DFT results

Q: What does r2SCAN shifted to the HSE06 gap + spin-orbit coupling give for HgAtF (P-1)?
A: The computed onset above band gap is 0.11 eV, the onset of direct absorption at 10 per μm is 1.84 eV, the direct absorption at 589 nm is 13 per μm and the efficiency of an ideal solar cell 0.5 μm thick by direct absorption is 22.1 %.

Q: What does r²SCAN give for Ca4Ru2O9 (P21/c)?
A: The electron density of states mass is 5.9 m_e, the effective density of conduction states at 300 K is 3.6e+20 per cm³, the distance to the next conduction band of its spin is 0.00 eV, the hole mass is 5.4 m_e, the hole density of states mass is 7.4 m_e and the effective density of valence states at 300 K is 5.1e+20 per cm³.

Task: estimate the r2SCAN+U result for SrMnF5 (C2/c).
Answer: energy of formation -3.4 eV per atom

Task: estimate the r²SCAN result for NbV6Mo2 (C2/m).
Answer: volume 14 Å³ per atom

Task: estimate the r2SCAN+U result for BiCrF5 (C2/c).
Answer: volume 16 Å³ per atom

Task: estimate the r²SCAN result for MgIrSb (F-43m).
Answer: permittivity at 633 nm (ε1) -1.9 and permittivity at 633 nm (ε2) 8.3

Q: What does r²SCAN give for BaBi2Ta2O9 (Cmc21)?
A: The volume is 14 Å³ per atom.
Measurements on BaBi2Ta2O9 (I4/mmm) find a volume of 14.09 Å³/atom (diffraction).

Q: What does r²SCAN give for Ta5Nb4Sn2 (P-1)?
A: The states at the Fermi level is 0.81 per eV per atom.